{"compound": "NbSe2", "system": "sheet, in the unit cell of MoSe2", "method": "DFT-PBEsol", "DOS within ~0.2 eV of EF [states/eV per atom]": 0.957}
{"compound": "ordered Ge0.5Si0.5O2", "space_group": "No. 109", "system": "+1% [110] uniaxial strain", "method": "MACE-MPA-0 (machine-learned potential)", "E(ε) − E(0) [meV per atom]": 0.655, "tension-positive uniaxial stress [GPa]": 2.379}
{"compound": "Zr2Fe3Ga", "space_group": "No. 194", "method": "DFT (LDA)", "magnetic moment per atom [μB per atom]": 0.56}
{"compound": "RbI3", "space_group": "No. 139", "method": "DFT-PBE", "remark": "doubtful: it relaxed to a cell whose proportions differ from the given one's by over 8%", "elastic stiffness c44 [GPa]": -0.05}
{"compound": "fluorite-type CoSi2", "method": "GFN1-xTB (tight binding)", "volume [Å³ per atom]": 13.7, "measured": "volume 12.87 Å³/atom (diffraction)"}
{"compound": "InGa3P2As2", "space_group": "Amm2", "method": "PBE+D3(BJ)", "E_f [eV/atom]": -0.31}
{"compound": "ZnS", "space_group": "No. 194", "system": "atoms initially in the NiAs-type arrangement", "method": "PBE+D3(BJ)", "E_f [eV/atom]": -0.59, "measured": "ZnS (sphalerite, F-43m): formation enthalpy -204.1 kJ/mol (298.15 K)"}
{"compound": "Ga3AsSb2", "space_group": "No. 44", "method": "PET-MAD-S 1.6 (machine-learned potential)", "elastic Debye temperature θD [K]": 273.4}